r²SCAN run on ReGdO4I2 in I-4m2 finished: maximum local moment m_max = 6.92 Bohr magnetons, saturation magnetic polarisation J_s = 0.00 T, energy gain of the FM state over the most stable alternative spin configuration = -1 meV per magnetic atom
r²SCAN+U run on trirutile nickel(II) antimonate finished: maximum local moment m_max = 1.71 Bohr magnetons, saturation magnetic polarisation J_s = 0.00 T, energy gain of the FM state over the most stable alternative spin configuration = -6 meV per magnetic atom [experiment: ordered moment = 1.6 μB (for Ni, 1.5 K, neutron powder diffraction)]
r²SCAN+U run on double perovskite TiCoPr2O6 (remark: 4f moments left out) finished: maximum local moment m_max = 2.60 Bohr magnetons, saturation magnetic polarisation J_s = 0.00 T, energy gain of the FM state over the most stable alternative spin configuration = -4 meV per magnetic atom
r²SCAN+U run on Fe3Li5O8 in F222 finished: maximum local moment m_max = 3.91 Bohr magnetons, saturation magnetic polarisation J_s = 0.00 T, energy gain of the FM state over the most stable alternative spin configuration = -55 meV per magnetic atom
r²SCAN+U run on Ni2NaTeO6 in C2 finished: maximum local moment m_max = 1.69 Bohr magnetons, saturation magnetic polarisation J_s = 0.00 T, energy gain of the FM state over the most stable alternative spin configuration = -2 meV per magnetic atom
GGA-PBE run on Fe6ScGe4As2 in P6/mmm finished: maximum local moment m_max = 2.13 Bohr magnetons, saturation magnetic polarisation J_s = 0.00 T, unsigned degree of spin polarisation at E_F = 0.0 %, energy gain of the FM state over the most stable alternative spin configuration = -35 meV per magnetic atom
r²SCAN+U run on MgNi3Ge2O8 in R-3m finished: maximum local moment m_max = 1.69 Bohr magnetons, saturation magnetic polarisation J_s = 0.00 T, energy gain of the FM state over the most stable alternative spin configuration = -7 meV per magnetic atom
GGA-PBE run on Co9Cl in P4/nmm finished: maximum local moment m_max = 1.84 Bohr magnetons, saturation magnetic polarisation J_s = 1.36 T, unsigned degree of spin polarisation at E_F = 78 %, energy gain of the FM state over the most stable alternative spin configuration = 67 meV per magnetic atom
r²SCAN+U run on FeVO4·H2O in P-1 finished: maximum local moment m_max = 3.98 Bohr magnetons, saturation magnetic polarisation J_s = 0.00 T, energy gain of the FM state over the most stable alternative spin configuration = -9 meV per magnetic atom
HSE run on MnCuTeI in I2_12_12_1 finished: maximum local moment m_max = 4.49 Bohr magnetons, saturation magnetic polarisation J_s = 0.00 T, energy gain of the FM state over the most stable alternative spin configuration = -31 meV per magnetic atom
r²SCAN+U+rVV10 run on alpha-manganous sulfate finished: maximum local moment m_max = 4.24 Bohr magnetons, saturation magnetic polarisation J_s = 0.00 T, energy gain of the FM state over the most stable alternative spin configuration = -5 meV per magnetic atom [experiment: ordered moment = 4.8 μB (for Mn, at 4.2 K, by neutron diffraction, on a polycrystal)]
r²SCAN run on Mn2CuF6 in C2/m finished: maximum local moment m_max = 4.11 Bohr magnetons, saturation magnetic polarisation J_s = 0.96 T, energy gain of the FM state over the most stable alternative spin configuration = 10.1 meV per magnetic atom
r²SCAN+U run on Mn2AgO4 in Imma finished: maximum local moment m_max = 3.52 Bohr magnetons, saturation magnetic polarisation J_s = 1.01 T, energy gain of the FM state over the most stable alternative spin configuration = 8.5 meV per magnetic atom
r²SCAN+U run on FeCrO2(OH)2 in Pm finished: maximum local moment m_max = 3.94 Bohr magnetons, saturation magnetic polarisation J_s = 0.36 T, energy gain of the FM state over the most stable alternative spin configuration = -88 meV per magnetic atom
r²SCAN+U run on NiCaF5 in C2/m finished: maximum local moment m_max = 0.88 Bohr magnetons, saturation magnetic polarisation J_s = 0.00 T, energy gain of the FM state over the most stable alternative spin configuration = -61 meV per magnetic atom
r²SCAN run on YMn4Au3 in P4/nmm finished: maximum local moment m_max = 4.36 Bohr magnetons, saturation magnetic polarisation J_s = 0.01 T, unsigned degree of spin polarisation at E_F = 1 %, energy gain of the FM state over the most stable alternative spin configuration = -155 meV per magnetic atom